Simulation summary

[LDA] AlSb2BiTe5 (space group P3m1, no. 156): formation enthalpy = -0.13 eV per atom
[optB88-vdW] ordered Hf0.25Ti0.25Zr0.5O2 (space group P-42m, no. 111), -1% uniaxial strain parallel to [001]: cell volume per atom = 10.9 Å3/atom
[LDA+U] SrFe2P4O14 (space group P-1), spins ferromagnetic: highest spin magnetic moment among all atomic sites = 4.248 Bohr magnetons
[PBE] FeCo6Pt7 (space group P4/mmm, no. 123): cell volume per atom = 13.6 Å3/atom
[PBE+D3(BJ)] Mo3SSe4Te (space group Cm, no. 8): cell volume per atom = 20.1 Å3/atom
[PET-MAD-S 1.6 (machine-learned potential)] cubic ScN, biaxial ε∥ = +3%, (111) plane: cell volume per atom = 11.8 Å3/atom; vs lab value: unstrained ScN (Fm-3m): volume = 10.94 Å³/atom (diffraction)
[LDA] Ga2Al2N3As (space group Cm), +3% biaxial strain in the (010) plane: cell volume per atom = 13.5 Å3/atom
[PBE+D3(BJ)] ScB5N6 (space group R32, no. 155): cell volume per atom = 9.5 Å3/atom
[PBE+D3(BJ)] WReS2Te2 (space group P-6m2): formation enthalpy = -0.34 eV per atom
[PET-OMAD-S (machine-learned potential)] CdAs2O6 (space group P-31m, no. 162), +3% (0001) biaxial strain, out-of-plane dimension fixed: E(ε) − E(0) = 26.50 meV/atom, ⟨σ∥⟩ (tension positive) = 11.73 GPa
[rigid-ion Morse (force field)] MgNiO2 (space group R-3m): cell volume per atom = 9.4 Å3/atom
[PBE+D3] cubic BaF2: cell volume per atom = 20.4 Å3/atom; vs lab value: volume = 19.86 Å³/atom (diffraction)
[PET-OMat-S (machine-learned potential)] HfRu2NiSi4 (space group Pm, no. 6): formation enthalpy = -0.44 eV per atom
[r2SCAN+D3(BJ)] Ca3PSb (space group Pmm2, no. 25): cell volume per atom = 34.1 Å3/atom
[PBEsol] rhombohedral Bi (space group R-3m): mass density = 10.09 g/cm^3, mean nearest-neighbor separation = 3.079 angstrom, lattice parameter a = 4.527 angstrom, unit-cell parameter c = 11.62 angstrom, mean Bi-site bond distance (CN = 3) = 3.079 angstrom; vs lab value: density = 9.747 g/cm³ (at STP), a = 4.545 Å (powder XRD)
[AM05] La3YO6 (space group P3m1, no. 156), biaxial ε∥ = +1%, (0001) plane: electron effective mass m* = 1.21 m0